HSE run on trirutile MgTa2O6 finished: calculated minimum direct band gap = 4.48 eV [expt.: band gap 4.28 eV (absorption edge in optical transmission)]